DFT results

As measured, AgInTe2 (I-42d) has a volume of 33.02 Å³/atom (diffraction).
Task: estimate the LDA result for silver indium telluride chalcopyrite.
Answer: volume 31.6 A^3/atom

When unstrained ZnTe (F-43m) is measured, the volume is 28.08 Å³/atom (diffraction).
Q: What does r²SCAN give for zinc telluride (biaxial ε∥ = +1.5%, (001) plane)?
A: The volume is 28.7 A^3/atom.

When unstrained GaAs (F-43m) is measured, the volume is 22.59 Å³/atom (diffraction).
Task: estimate the PBE result for gallium arsenide (biaxial ε∥ = -1.2%, (001) plane).
Answer: volume 23.7 A^3/atom

Task: estimate the GFN1-xTB (tight binding) result for MoSi3C4 (P3m1).
Answer: volume 12.0 A^3/atom